{"formula": "orthorhombic TiSnSrBaO6", "sg": "Pmmm, orthorhombic", "xc": "SevenNet-0 (machine-learned potential)", "remark": "without LO-TO splitting", "maximum zone-center phonon frequency (no LO-TO splitting) [cm⁻¹]": 722}
{"formula": "tetragonal BaTiO3", "sg": "P4mm", "xc": "PBE+U", "remark": "doubtful", "volume [Å^3/atom]": 13.4, "measured": "volume = 12.86 Å³/atom (diffraction)"}
{"formula": "orthorhombic ordered PbS0.5Se0.5", "sg": "Pmm2, orthorhombic", "case": "at p = 1.5 GPa", "xc": "PBE+rVV10L", "calculated VBM–CBM gap [eV]": 0.24, "measured": "PbS0.5Se0.5 (alloy, Fm-3m) at ambient pressure: band gap = 0.33 eV (300 K)"}
{"formula": "fluorite cadmium(II) fluoride", "sg": "Fm-3m, cubic", "case": "+2.4% equibiaxial strain in (111)", "xc": "LDA", "volume [Å^3/atom]": 12.5, "measured": "unstrained CdF2 (Fm-3m): volume = 13.03 Å³/atom (diffraction)"}
{"formula": "LuHf2Zr", "sg": "Pmm2", "xc": "PBEsol", "E_form [eV per atom]": 0.03}
{"formula": "3R β-diindium triselenide", "case": "(0001) plane strained biaxially by +3%, remaining dimensions unchanged", "xc": "optB88-vdW", "remark": "doubtful", "electronic density of states near the Fermi level (within about 0.2 eV) [states/eV per atom]": 0.112}
{"formula": "rhombohedral AlTa5SiC3", "sg": "R3m, rhombohedral", "xc": "PBEsol", "calculated VBM–CBM gap [eV]": 0.00}
{"formula": "cubic Pd2Ca", "sg": "Fd-3m, cubic", "case": "at the lattice parameters of BaPd2", "xc": "r2SCAN", "electronic density of states near the Fermi level (within about 0.2 eV) [states/eV per atom]": 0.494}
{"formula": "hexagonal ordered InSe0.5S0.5", "sg": "P-6m2, hexagonal", "case": "+0.8% equibiaxial strain in (0001)", "xc": "PBE+D3", "calculated VBM–CBM gap [eV]": 0.24}
{"formula": "GaAlSb2", "sg": "Ima2", "xc": "PBE", "calculated VBM–CBM gap [eV]": 0.21}
{"formula": "CrFeAl2Ge2", "sg": "P-4m2", "case": "+2% biaxial strain in the (100) plane", "xc": "PBE", "electronic density of states near the Fermi level (within about 0.2 eV) [states/eV per atom]": 0.446, "spin polarisation near the Fermi level [%]": -35.51, "highest spin moment of any atom [Bohr magnetons]": 1.744}
{"formula": "orthorhombic WMo2NbSe8", "sg": "Pmm2, orthorhombic", "xc": "LDA", "electronic density of states near the Fermi level (within about 0.4 eV) [states/eV per atom]": 0.337}
{"formula": "hexagonal VReS2Se2", "sg": "P-6m2, hexagonal", "xc": "r2SCAN+rVV10", "electronic density of states near the Fermi level (within about 0.2 eV) [states/eV per atom]": 0.426, "spin polarisation near the Fermi level [%]": -8.03, "highest spin moment of any atom [Bohr magnetons]": 0.918}
{"formula": "PbSnSeTe", "sg": "P4/mmm", "case": "-3% biaxial strain in the (001) plane", "xc": "LDA", "volume [Å^3/atom]": 27.4}
{"formula": "Cd2HgZn2S5", "sg": "Cm", "xc": "PBE", "CBM effective mass [mₑ]": 0.11}
{"formula": "tetragonal Bi2Cu", "sg": "I4/mmm, tetragonal", "xc": "PBE+D3(BJ)", "remark": "without LO-TO splitting", "maximum zone-center phonon frequency (no LO-TO splitting) [cm⁻¹]": 108}